Computed values

SrCu4As2 (space group R-3m) by DFT (r2SCAN) → a 4.159 Å, c lattice constant 23.60 Å; vs expt.: a = 4.203, c = 23.452 Å (diffraction)
(10-11)-oriented PbSb2O6-type O6Sb2Sr surface (space group P-31m), t_film = 10.5 Å by MACE-MPA-0 (machine-learned potential) → surface energy σ 0.9 J m⁻²
(100)-oriented AlGa2P3 surface (space group Cmc21), t_film = 17.5 Å by DFT-PBE → mean distance to the closest neighbouring atom 2.361 Å, distance between the top and bottom atomic planes of the slab 15.86 Å, closest atom–atom distance 2.314 Å
(11-20)-oriented CuSe2Zn surface (space group R3m), t_film = 7.8 Å by DFT-PBEsol → surface energy σ 0.5 J m⁻²
(11-20)-oriented L1₁-ordered CuPt surface, t_film = 8.2 Å by DFT-PBE → surface energy σ 1.9 J m⁻²
(010)-oriented O5Ta2 surface (space group Cmmm), t_film = 13.1 Å by DFT-PBEsol → ionisation energy 5.7 eV
KLaO6Ti2 (space group P4/mmm), neutral La vacancy, 40-atom cell, μ_i = μ_i(pure element) by DFT-PBE (remark: doubtful: it includes the strain energy of another functional's geometry) → energy of formation 12.1 eV
(100)-oriented GeSiTi surface (space group Fdd2), t_film = 3.7 Å by BLYP → mean density of states in a window of roughly ±0.4 eV centred on E_F 0.774 states/eV per atom
GaNbS2Se2 (space group Pm) by r²SCAN+D3(BJ) (remark: doubtful: the gap is so narrow that the bands may be inverted) → m_h* (harmonic average over directions) 0.266 m_0
HfO8Ti2Zr (space group P-1) by SevenNet-l3i5+D3(BJ) (machine-learned potential) → E_mix (ref. HfTi3O8 and HfZr3O8, both C2/m) 7.465 meV/atom
NiZr2 (space group I4/mcm), neutral Zr on the Ni site, 24-atom simulation cell by DFT (LDA) → average outward breathing displacement of the defect's nearest neighbours 0.116 Å, greatest distance moved by any host atom 0.125 Å
ClHKNa (space group I-4m2) by DFT-PBEsol (remark: doubtful: the cell and its end members may not have kept one structure) → E_mix (ref. NaKCl2 and NaKH2, both P4/mmm) 28.25 meV/atom